Computed values

## cubic Laves phase CaRh2, 5 GPa
DFT-PBEsol results
atomic volume: 16.6 Å^3/atom

## trigonal GeSi2 (P-3m1, no. 164), +3.6% isotropic strain within the (0001) plane
GFN1-xTB (tight binding) results
atomic volume: 23.9 Å^3/atom

## LaYO3 (P3m1)
DFT-PBE results
atomic volume: 15.2 Å^3/atom

## rhombohedral KBe2BO3F2 (R32, no. 155), 20 GPa
DFT (r2SCAN) results
atomic volume: 8.2 Å^3/atom
measured: KBe2BO3F2 (R32) at ambient pressure: volume 11.78 Å³/atom (diffraction)

## HfTi3N4 (Cmmm), +2% biaxial strain in the (100) plane
DFT-PBEsol results
atomic volume: 10.1 Å^3/atom

## tetragonal TaSbS5 (I4mm, no. 107)
MACE-MPA-0 (machine-learned potential) results
atomic volume: 35.5 Å^3/atom

## tetragonal BeZnSi2P4 (I-4, no. 82), 4 GPa
DFT-PBE results
atomic volume: 17.3 Å^3/atom

## Ru2Si (P63/mmc), at 16 GPa
PET-OMAD-S (machine-learned potential) results
atomic volume: 12.3 Å^3/atom

## HfZrTi2O8 (C222), +1.6% uniaxial strain along [001]
DFT-PBEsol results
atomic volume: 12.7 Å^3/atom

## Ru5Rh (P-6m2)
DFT-PBEsol results
atomic volume: 13.3 Å^3/atom

## wurtzite AlAs (P63mc), -3% biaxial strain in the (0001) plane
SevenNet-0 (machine-learned potential) results
atomic volume: 22.6 Å^3/atom
measured: unstrained AlAs (F-43m): volume 22.67 Å³/atom (diffraction)

## Ge2BiSb3Te8 (Pm), -2% biaxial strain in the (001) plane
rev-vdW-DF2 results
atomic volume: 31.0 Å^3/atom

## orthorhombic K4NaAgCl6 (Cmmm, no. 65)
DFT-PBE results
atomic volume: 29.2 Å^3/atom

## trigonal Ga4Al2N3As3 (P3m1, no. 156)
DFT (LDA) results
atomic volume: 16.0 Å^3/atom

## SnCO4 (C2), at 7.5 GPa
PET-MAD-S 1.6 (machine-learned potential) results
atomic volume: 9.8 Å^3/atom

## orthorhombic MgZn2O3 (Imm2, no. 44), 10 GPa
rigid-ion Morse (force field) results
atomic volume: 11.1 Å^3/atom

## hexagonal ordered AlSe0.5S0.5 (P-6m2, no. 187), 4 GPa
SevenNet-l3i5+D3(BJ) (machine-learned potential) results
atomic volume: 20.9 Å^3/atom

## PtZn3Se3Te (P4/mmm)
DFT-PBEsol results
atomic volume: 19.0 Å^3/atom

## hexagonal VSn2 (P6422, no. 181), +1.2% [0001] uniaxial strain
PET-OMat-S (machine-learned potential) results
atomic volume: 19.9 Å^3/atom
measured: unstrained VSn2 (Fddd): volume 20.24 Å³/atom (diffraction)

## monoclinic NiAlF5 (C2/m, no. 12), +1.6% isotropic strain within the (001) plane
CHGNet 0.3.0 (machine-learned potential) results
atomic volume: 12.0 Å^3/atom

## cubic LiPtCdGa (F-43m, no. 216)
DFT-PBE results
atomic volume: 16.3 Å^3/atom

## monoclinic YScAl2O6 (P21/c, no. 14), 7.5 GPa
PET-OMAD-S+D3(BJ) (machine-learned potential) results
atomic volume: 10.6 Å^3/atom

## In3GaTe2Se2 (P3m1), +2% uniaxial strain along [1-100]
r2SCAN+D3(BJ) results
atomic volume: 31.7 Å^3/atom

## C15 CaPd2 (Fd-3m, no. 227)
DFT (LDA) results
atomic volume: 17.7 Å^3/atom

## BaPbNb2O6 (P4/mmm), at 10 GPa
DFT (r2SCAN) results
atomic volume: 12.9 Å^3/atom

## monoclinic ordered MoSe0.25Te1.75 (Pm, no. 6)
rev-vdW-DF2 results
atomic volume: 24.8 Å^3/atom

## tetragonal BaFe2HfO6 (P4/mmm, no. 123)
MACE-MPA-0 (machine-learned potential) results
atomic volume: 12.0 Å^3/atom

## CoIrAl2 (Pmma)
PET-OMat-S (machine-learned potential) results
atomic volume: 13.2 Å^3/atom

## orthorhombic Ba2CaHf3O9 (Cmmm, no. 65)
DFT-PBEsol results
atomic volume: 14.1 Å^3/atom

## orthorhombic Ti2CN (Pmmn, no. 59)
GFN1-xTB (tight binding) results
atomic volume: 9.5 Å^3/atom

## monoclinic ordered Cd0.5Zn0.5O (Cm, no. 8), -3% isotropic strain within the (001) plane
DFT-PBE results
atomic volume: 14.2 Å^3/atom

## monoclinic In5GaAs6 (Cm, no. 8), +2.4% isotropic strain within the (001) plane
MACE-MPA-0 (machine-learned potential) results
atomic volume: 29.7 Å^3/atom